First-principles data

DFT-HSE06 gives Ba2MnWO6 (I4/mmm) (remark: not the ground state) a calculated band gap of 2.1 eV.
DFT-HSE06 predicts that rhombohedral LiNbO3 (R3c) (+2.25% [0001]/[11-20] shear strain) has a calculated band gap of 5.1 eV. Experimentally, LiNbO3 (R3c) has an optical gap of 3.72 eV (single crystal, undoped).
DFT-HSE06 gives Cu2SrSnSe4 (I-42m) (at a pressure of 4 GPa) a calculated band gap of 0.7 eV.
B3LYP predicts that SrRuFeO6 (P312) has a calculated band gap of 1.8 eV.
PBE0 gives Cd3BeS2Te2 (Pmm2) a calculated band gap of 2.3 eV.
DFT-HSE06 predicts that ZnSb2 (P-3m1) (on the lattice of CdSb2) has a calculated band gap of 0.0 eV.
DFT-HSE06 gives WIr2Co (I4/mmm) a calculated band gap of 0.0 eV.
DFT-PBEsol gives Hf5In2N3 (R-3m) a calculated band gap of 0.0 eV.
DFT-r2SCAN gives MgCdZn4S6 (Cm) a calculated band gap of 2.7 eV.
HSEsol gives B4NP2As (Pmm2) (at a pressure of 1 GPa) a calculated band gap of 0.0 eV.
DFT (LDA) gives C8H6Se2 (P21/c) a calculated band gap of 2.3 eV.
TM gives Ag2Cu2TiS4 (I-42m) a calculated band gap of 1.6 eV.
B1WC gives Ti2Pt2InSb (I-42d) a calculated band gap of 1.6 eV.
DFT-HSE06 gives Bi2Se3 (P31c) (ε_biax = -1% in the (10-10) plane) a calculated band gap of 1.2 eV. As measured, unstrained Bi2Se3 (quintuple-layer structure, R-3m) has a band gap of 0.3 eV (ARPES).
DFT-HSE06 gives BeCd2SSe2 (Imm2) a calculated band gap of 2.0 eV.
DFT-HSE06 gives HgCoS2 (P63/mmc) a calculated band gap of 0.0 eV.
r²SCAN+D3(BJ) predicts that C8H22N2O20 (P-1) has a calculated band gap of 3.5 eV. When C8H22N2O20 (P-1) is measured, the optical gap is 4.01 eV.
HSE06+D3 predicts that Ga7AlTeSe7 (P3m1) (-1% axial strain in the [1-100] direction) has a calculated band gap of 1.4 eV.
DFT-HSE06 predicts that Mo2CrN (P63/mmc) has a calculated band gap of 0.0 eV.
r²SCAN+rVV10 predicts that TiSnPtTe6 (Cm) (ε_biax = -3.6% in the (010) plane) has a calculated band gap of 0.0 eV.
DFT-HSE06 gives Pb2SnCd2Te5 (R3m) a calculated band gap of 0.0 eV.
CAM-B3LYP predicts that Sc2SnGeSb2Te8 (Pm) has a calculated band gap of 2.4 eV.
DFT-HSE06 gives K2AlGaS4 (C2) a calculated band gap of 4.3 eV.
DFT (LDA) gives SiN2 (Pa-3) (ε_biax = +2.4% in the (001) plane) a calculated band gap of 5.1 eV.